Calculated properties

Formula	Space group	Case	Theory	Remark	Result	experiment
BaHSBr	P6_3mc	-	hybrid DFT (HSE06)	-	theoretical band gap E_g 4.8 eV	-
TaHf2Cs2F15	P4/m	-	DFT (r2SCAN)	-	volumetric mass density 3.71 g/cm³; decomposition energy (negative if stable) 124 meV/atom; cohesive energy 5.43 eV atom⁻¹	-
CuMgSmAs2	P3m1	-	hybrid DFT (HSE06)	4f levels left out	theoretical band gap E_g 0.7 eV	-
Rb3Sb2Cl9	P-3m1	-	r²SCAN+rVV10	-	average volume per atom 31 Å³/atom	-
SrSiN2	I-42d	-	r²SCAN+rVV10	-	net magnetization 0.0 μB/atom	-
AlBeIrLi	F-43m	-	phonons alone in r²SCAN, at 300 K	-	r2SCAN electron mean free path at 300 K 9.3 nm	-
Cd4Zr3Sc	Im-3m	-	DFT (r2SCAN)	-	spin polarization P of the electric current (P < 0 for minority spin) -39 %; lowest Drude plasma frequency in any crystal direction 2.76 eV; largest principal value of the plasma frequency tensor 2.76 eV; ρ × λ 25.1 10⁻¹⁶ Ω m²; resistivity × electron MFP, best axis 25.1 10⁻¹⁶ Ω m²; ρ_0λ along the worst transport axis 25.1 10⁻¹⁶ Ω m²	-
Rh3Ru3Ge8	C2	-	DFT (LDA)	-	average volume per atom 15 Å³/atom	-
TaRuSb	F-43m	-	DFT (r2SCAN)	-	volumetric mass density 11.51 g/cm³; decomposition energy (negative if stable) -134 meV/atom; cohesive energy 6.06 eV atom⁻¹	-
Li2O	P63/mmc	-	DFT (r2SCAN)	-	volumetric mass density 2.17 g/cm³; decomposition energy (negative if stable) 192 meV/atom; cohesive energy 3.79 eV atom⁻¹	Li2O (Fm-3m): density 2013 kg/m³ (298 K), cohesive energy 275.99 kcal/mol (single crystal, 0 K)
Rb2CdO2	Pbcn	-	an independent-particle absorption spectrum (r²SCAN, shifted to HSE06's gap)	-	electronic contribution to the relative permittivity at the independent-particle level 3.38; zero-frequency birefringence at the independent-particle level 0.111; n(0) (IPA) 1.84; spread of the absorption onset energy E_onset between polarisations 0.47 eV; theoretical optical absorption edge minus bandgap 0.11 eV	-
Zr2SiTe2	R-3m	-	r²SCAN+rVV10	-	average volume per atom 26 Å³/atom	-
Cd2Pt2Ba	I4/mmm	wavelength: 633, thickness: 10	DFT-PBEsol	-	yellowness (b*) 2; chroma 2; total solar absorptance of a smooth, flat surface 44 %; visible light transmittance of a film 10 nm thick 28 %; width of the hyperbolic energy window 0.00 eV; reflectance contrast between polarisations at 633 nm 12 points	-
Li4CuSbO5	C2/m	-	DFT (r2SCAN)	-	average volume per atom 10 Å³/atom	-
NbTaLi2O6	R3	-	hybrid DFT (HSE06)	-	theoretical band gap E_g 5.1 eV	-
GaSe2	P2_1	-	r²SCAN+D4	-	average volume per atom 27 Å³/atom	-
Au3Y3Sb4	I-43d	-	r²SCAN, at 300 K with vibrations	-	r2SCAN volume at 300 K including vibrational effects 24.61 Å³/atom	volume 23.66 Å³/atom (diffraction)
BiBaPoTe2	P4/nmm	-	r²SCAN+rVV10	-	ΔH_f -0.9 eV atom⁻¹	-
NbAuHg2F6	P-31m	species: Hg	vdW-DF3-opt2	-	energy to give off solid Hg 0.2 eV per Hg atom; weight loss as mercury in the first decomposition step 24.9 %	-
In6Pt2Pd	P-3m1	-	DFT (r2SCAN)	-	average volume per atom 22 Å³/atom	-
RbZr2P3O12	P213	-	a learned potential, at 300 K with vibrations, on a structure that the potential relaxed and DFT didn't	-	MLIP atomic volume at 300 K with phonon contributions 14.78 Å³/atom	-
AlNbB2	P-6m2	-	DFT (r2SCAN)	-	average volume per atom 11 Å³/atom	-
TlHF2	I4/mcm	-	DD-r²SCANH with spin-orbit coupling	-	DD-r²SCANH direct–fundamental gap difference E_g,dir − E_g 0.10 eV	-
Ga6NbZr	P4/mmm	-	DFT (r2SCAN)	-	r2SCAN electron-phonon resistivity at 300 K in the lowest-resistivity direction 15.37 μΩ-cm; ratio of the largest to the smallest principal resistivity calculated with r2SCAN 1.3; Ziman resistivity ρ_e-ph at T = 77 K (r²SCAN) 2.39 μΩ-cm; temperature coefficient of the phonon-limited resistivity at 300 K in r2SCAN 0.367 % per K; electron transport lifetime τ_tr at 300 K (Drude model, r2SCAN) 25.3 fs; Drude plasma frequency calculated with r2SCAN 3.41 eV	-
Sm3TaO7	Amm2	-	DFT-PBEsol	-	volumetric mass density 8.16 g/cm³	-
Sc4PbCBi	I4mm	-	DFT-PBEsol	-	ΔH_f -0.7 eV atom⁻¹	-
Zr4Ca3BaO12	R3	-	DFT (r2SCAN)	-	ΔH_f -3.6 eV atom⁻¹	-
AuPdLi2	Fm-3m	-	phonons alone in r²SCAN, at 300 K	-	electron MFP at 300 K 25.7 nm	-
AlGaCu	F-43m	-	DFT (r2SCAN)	-	volumetric mass density 5.69 g/cm³; cohesive energy 3.61 eV atom⁻¹; N(E_F) 0.254 per eV per atom	-
Y2BeN2S	R-3m	-	DFT (r2SCAN)	-	net magnetization 0.0 μB/atom	-
SnMg2O4	Pbam	-	DFT (r2SCAN)	-	ΔH_f -2.5 eV atom⁻¹	-
Rb2TeSe2	Imm2	-	r²SCAN+rVV10	-	volumetric mass density 4.57 g/cm³; cohesive energy 2.89 eV atom⁻¹	-